Simulation summary

When trigonal PbGe2Se3 in P-3m1, no. 164 is calculated with DFT-PBE, the enthalpy of formation is -0.31 eV atom⁻¹.

We ran EAM (force field) on 2H-metallic silver ((0001) in-plane biaxial strain of -1.2%) and found that its ΔE vs. the undeformed cell is 3.187 meV atom⁻¹ and its average in-plane normal stress (+ tensile, − compressive) is -2.557 GPa.

When Sn3Ge3Si4 in Imm2 is calculated with DFT (LDA) (remark: doubtful), the density of states N(E) averaged over approximately E_F ± 0.2 eV is 0.059 states/eV per atom.

We ran WC on rhombohedral CuAlO2 (copper(I) aluminate) in R3m, no. 160 (remark: doubtful: it includes the strain energy of another functional's geometry) and found that its enthalpy of formation is -1.66 eV atom⁻¹.

When Li4TaBiV2O12 in R3 (+2.4% biaxial strain in the (0001) plane) is calculated with r2SCANh, the calculated band-gap energy is 2.52 eV.

We ran DFT-PBEsol on orthorhombic Pb2TiSnO6 in Pmm2, no. 25 ((001) in-plane biaxial strain of +0.75%) and found that its atomic volume is 13.2 Å^3/atom.

When monoclinic HfPtS2Se2 in Pm, no. 6 (+4.5% shear, axes [010] and [100]) is calculated with DFT (LDA), the ΔE vs. the undeformed cell is 1.783 meV atom⁻¹ and the stress in shear is 0.618 GPa.

When InGaAl2P4 in Cm (-4.5% biaxial strain in the (001) plane) is calculated with DFT-PBEsol, the calculated direct band gap is 1.298 eV.

We ran PET-OMat-S (machine-learned potential) on hexagonal HfMn5O6 in P-6, no. 174 (remark: not the ground state) and found that its elastic stiffness c44 is 24.97 GPa, its VRH Poisson's ratio is 0.376, its isotropic aggregate V_P is 5.225 km/s, its polycrystalline transverse sound velocity is 2.333 km/s and its Debye temperature (elastic) is 337.6 K.

When orthorhombic RuNiAl2 in Pmmm, no. 47 (P4/mmm ordered phase, 33% dissimilar pairs) is calculated with TPSS, the atomic volume is 12.7 Å^3/atom.

We ran DFT-PBE on rhombohedral In2NSb in R3m, no. 160 (remark: doubtful) and found that its mean Fermi speed is 5.011 10⁵ m/s.

We ran DFT-PBEsol on Cu3Au-type PdAu3 and found that its atomic volume is 16.3 Å^3/atom.

When monoclinic CdPTe3 in C2/m, no. 12 (-2.25% [100] uniaxial strain) is calculated with PET-OMAD-S+D3(BJ) (machine-learned potential), the atomic volume is 27.1 Å^3/atom.

We ran DFT-PBE on tetragonal Li2PdI6 in I4/mmm, no. 139 (under 0.5 GPa) (remark: doubtful) and found that its first-shell I bond distance (max.) is 2.988 Å.

We ran MACE-MPA-0+D3(BJ) (machine-learned potential) on orthorhombic SnGeSi2O8 in Pmmm, no. 47 (remark: without LO-TO splitting) and found that its maximum zone-center phonon frequency (no LO-TO splitting) is 929 1/cm.

When cubic EuPdCdCu in F-43m, no. 216 is calculated with MACE-MPA-0 (machine-learned potential), the elastic stiffness c11 is 68.27 GPa, the elastic stiffness c12 is 52.83 GPa and the elastic stiffness c44 is -8.53 GPa.

We ran DFT-PBE on rhombohedral NiCoSi4 in R-3m, no. 166 and found that its enthalpy of formation is -0.44 eV atom⁻¹.

When orthorhombic Ru4IrNi3 in Fmm2, no. 42 ((010) in-plane biaxial strain of -2%) is calculated with DFT-PBE, the calculated band-gap energy is 0.00 eV.

When monoclinic In4GaAlP6 in Cm, no. 8 (+3% [100] uniaxial strain) is calculated with DFT-PBEsol, the a-axis lattice constant is 18.22 Å, the unit cell dimension b is 4.008 Å, the unit-cell edge length c is 8.025 Å, the ρ_calc is 4.321 g/cm3, the average distance from each atom to its closest neighbor is 2.464 Å and the shortest P–neighbor distance in the first coordination shell is 2.395 Å.

When rhombohedral Ba3Mn2O8 (barium hypomanganate) in R-3m, no. 166 is calculated with DFT-r2SCAN, the a-axis lattice constant is 5.716 Å, the unit-cell edge length c is 21.44 Å, the ρ_calc is 5.336 g/cm3 and the average distance from each atom to its closest neighbor is 1.915 Å. In the lab, Ba3Mn2O8 (R-3m) shows a = 5.711, c = 21.444 Å (rhombohedral (hexagonal setting), powder, 300 K, hexagonal setting, diffraction) and a density of 5.25 g/cm³.

We ran DFT-r2SCAN on tetragonal Ca4SnBi in P4mm, no. 99 and found that its density of states N(E) averaged over approximately E_F ± 0.2 eV is 0.692 states/eV per atom.

We ran PET-OMat-S (machine-learned potential) on tetragonal SnGe4Se2Te3 in I4mm, no. 107 and found that its atomic volume is 27.5 Å^3/atom.

When NaCl-type strontium monoselenide ((001) in-plane biaxial strain of +3%, no out-of-plane cell relaxation) is calculated with WC (remark: doubtful), the CBM effective mass is 0.40 m₀.

We ran rev-vdW-DF2 on tetragonal CdLiBi in P4/nmm, no. 129 (remark: without LO-TO splitting) and found that its maximum zone-center phonon frequency (no LO-TO splitting) is 304 1/cm.

We ran DFT-PBEsol on orthorhombic GaAlB2N4 in Amm2, no. 38 (-1% [100] uniaxial strain) and found that its CBM effective mass is 0.48 m₀.

We ran DFT-PBE on monoclinic RuCoNi2Si8 in P2/m, no. 10 (under 2.5 GPa) and found that its density of states N(E) averaged over approximately E_F ± 0.4 eV is 0.285 states/eV per atom.

When B2 GaNi in Pm-3m is calculated with DFT-PBE, the density of states N(E) averaged over approximately E_F ± 0.2 eV is 0.447 states/eV per atom, the mean Fermi speed is 7.116 10⁵ m/s, the intraband plasma frequency ω_p (isotropic average) is 7.026 eV and the ρ × λ (directional average) is 7.351 10⁻¹⁶ Ω m².

We ran DFT (LDA) on trigonal Ca3SnI8 in P3m1, no. 156 ((0001) in-plane biaxial strain of +0.5%) (remark: doubtful) and found that its m_h* (harmonic average over directions) is 1.565 m₀.

When rhombohedral AuAgO8Cl2 in R3m, no. 160 is calculated with DFT (LDA), the calculated band-gap energy is 1.10 eV.

When Sc2Ga2AlN5 in R-3m is calculated with MACE-MPA-0 (machine-learned potential), the min. optical phonon freq. at Γ (imag. as negative) is 76.02 1/cm.

We ran AM05 on tetragonal ScPS4 (scandium thiophosphate) in I-4, no. 82 and found that its calculated direct band gap is 1.570 eV.

We ran DFT-PBEsol on cubic Rb2WI6 in Fm-3m, no. 225 and found that its bulk modulus B_0 is 14 GPa.